{"compound": "Zr4TeSe3", "space_group": "I4mm", "method": "vdW-DF3-opt1", "formation energy per atom [eV/atom]": -1.2}
{"compound": "SrRaSTe", "space_group": "R3m", "system": "ε = +3% along [0001], all other strain components zero", "method": "r²SCAN", "lowest ω_opt(Γ) (< 0 if imaginary) [1/cm]": 62.10, "⟨ε∞⟩": 4.826, "directionally averaged long-wavelength refractive index": 2.197, "birefringence Δn (ne − no)": 0.016}
{"compound": "Sn2TeS2", "space_group": "C2/m", "method": "LDA", "cell volume per atom [A^3/atom]": 25}
{"compound": "Nb2TiBaO8", "space_group": "C2/m", "method": "SevenNet-l3i5+D3(BJ) (machine-learned potential)", "Hill shear modulus [GPa]": 23.88, "aggregate Young's modulus Y (VRH) [GPa]": 59.02, "ν (Hill average)": 0.236, "longitudinal sound velocity vl (polycrystalline) [km s⁻¹]": 4.071, "vt (polycrystal) [km s⁻¹]": 2.394, "θD^el [K]": 309.9}
{"compound": "C40 VSi2", "space_group": "P6222", "system": "+2% biaxial strain in the (11-20) plane", "method": "HISS", "theoretical band gap [eV]": 0.0, "measured": "unstrained VSi2 (P6222): band gap = 0 eV (a metal, no gap)"}
{"compound": "PdPtLa2P2", "space_group": "P-6m2", "system": "biaxially strained by -1% in the (0001) plane", "method": "HSE06", "cell volume per atom [A^3/atom]": 21}
{"compound": "monoclinic Cu2SiS3", "space_group": "Cc", "method": "GGA-PBEsol", "lowest ω_opt(Γ) (< 0 if imaginary) [1/cm]": 68.95}
{"compound": "BaHBrCl", "space_group": "Pm", "system": "at 2 GPa", "method": "LDA", "theoretical band gap [eV]": 4.9}
{"compound": "Pd2K4S5O", "space_group": "Cm", "method": "BLYP", "hole effective mass (harmonic mean over directions) [m0]": 1.666}
{"compound": "AlAuHf", "space_group": "P-6m2", "method": "PET-OMat-S (machine-learned potential)", "θD^el [K]": 291.3}
{"compound": "GaSb", "system": "at 3 GPa", "method": "vdW-DF3-opt2", "remark": "doubtful: the gap is so narrow that the bands may be crossed or inverted", "theoretical band gap [eV]": 0.1, "measured": "GaSb (zinc blende, F-43m) at ambient pressure: band gap = 0.72 eV (300 K, optical absorption)"}
{"compound": "IrNiIn4", "space_group": "P4/mmm", "system": "on the lattice of IrNiSn4", "method": "HSE06", "theoretical band gap [eV]": 0.0}
{"compound": "LuY2La3Se3S3", "space_group": "Cm", "method": "optB86b-vdW", "remark": "doubtful: it includes the strain energy of another functional's geometry", "E_mix (ref. LaYSeS and LaLuSeS, both R3m) [meV per atom]": 1.105}
{"compound": "AlLiO2", "space_group": "I-42d", "method": "r²SCAN", "theoretical smallest valence-to-conduction band gap at the same k-point [eV]": 6.110}
{"compound": "ordered Ga0.5Al0.5N", "space_group": "R-3m", "system": "+1.5% [0001] uniaxial strain", "method": "LDA", "strain energy [meV per atom]": 3.668, "tension-positive uniaxial stress [GPa]": 8.967}
{"compound": "CuKS", "space_group": "Cmcm", "method": "HSE06", "formation energy per atom [eV/atom]": -0.9}
{"compound": "Bi3Al2Ga", "space_group": "Imm2", "method": "GGA-PBEsol", "Hill shear modulus [GPa]": 21.50, "aggregate Young's modulus Y (VRH) [GPa]": 55.22, "ν (Hill average)": 0.284, "longitudinal sound velocity vl (polycrystalline) [km s⁻¹]": 3.311, "vt (polycrystal) [km s⁻¹]": 1.817, "θD^el [K]": 190.2}
{"compound": "Mo2W", "space_group": "Fd-3m", "system": "cell parameters taken from WCr2", "method": "GGA-PBEsol", "lowest ω_opt(Γ) (< 0 if imaginary) [1/cm]": 136.1}
{"compound": "PtTe2", "space_group": "P-3m1", "system": "+1% [11-20] uniaxial strain", "method": "r²SCAN", "remark": "without LO-TO splitting", "highest-frequency Γ mode without LO–TO splitting [1/cm]": 168}
{"compound": "LiNbO3-type TaLiO3", "method": "r²SCAN", "remark": "without LO-TO splitting", "highest-frequency Γ mode without LO–TO splitting [1/cm]": 918}
{"compound": "NbYO4", "space_group": "F-43m", "method": "HSE06", "theoretical smallest valence-to-conduction band gap at the same k-point [eV]": 6.141, "Hill shear modulus [GPa]": 10.07, "aggregate Young's modulus Y (VRH) [GPa]": 28.80, "elastic tensor component C11 [GPa]": 77.93, "elastic tensor component C12 [GPa]": 64.78, "elastic tensor component C44 [GPa]": 13.39, "measured": "NbYO4 (monoclinic fergusonite, C2/c): band gap = 4.55 eV (powder, UV-vis diffuse reflectance)"}
{"compound": "PbBa2F6", "space_group": "Immm", "method": "optB88-vdW", "vt (polycrystal) [km s⁻¹]": 2.047, "θD^el [K]": 257.8}
{"compound": "Co2AgAl", "space_group": "P3m1", "method": "EAM (force field)", "Hill shear modulus [GPa]": 45.35, "aggregate Young's modulus Y (VRH) [GPa]": 121.9, "elastic tensor component C11 [GPa]": 197.5, "elastic tensor component C12 [GPa]": 110.6, "elastic tensor component C13 [GPa]": 88.87, "elastic tensor component C33 [GPa]": 201.5}
{"compound": "CaMg2NP", "space_group": "P4/mmm", "method": "N12-SX", "theoretical smallest valence-to-conduction band gap at the same k-point [eV]": 1.013}
{"compound": "Pb2Sn2Te3Se", "space_group": "Cm", "method": "HSE06", "effective mass of electrons [m0]": 0.15}
{"compound": "InS", "space_group": "Pnnm", "system": "biaxially strained by +1% in the (100) plane", "method": "PET-OMat-S (machine-learned potential)", "cell volume per atom [A^3/atom]": 26, "measured": "unstrained InS (Pnnm): volume = 23.29 Å³/atom (diffraction)"}
{"compound": "GaFe", "space_group": "Pm-3m", "method": "HISS", "theoretical band gap [eV]": 0.0}
{"compound": "ordered Sn0.25Si0.75", "space_group": "Cm", "method": "HISS", "theoretical band gap [eV]": 1.1}
{"compound": "ZnSmMg", "space_group": "P-62m", "method": "PET-OMat-S (machine-learned potential)", "bulk modulus B [GPa]": 49}
{"compound": "ZnBeS2", "space_group": "P-4m2", "system": "biaxially strained by -1.5% in the (001) plane", "method": "WC", "strain energy [meV per atom]": 3.149, "mean in-plane stress σ∥ (positive = tensile) [GPa]": -1.954}
{"compound": "BiSr2H2", "space_group": "I4/mmm", "method": "SevenNet-0 (machine-learned potential)", "remark": "doubtful: it relaxed to a cell whose proportions differ from the given one's by over 8%", "lowest ω_opt(Γ) (< 0 if imaginary) [1/cm]": 64.57}
{"compound": "TiHf3Ba4O12", "space_group": "Amm2", "method": "AK13", "⟨ε∞⟩": 4.348, "directionally averaged long-wavelength refractive index": 2.085}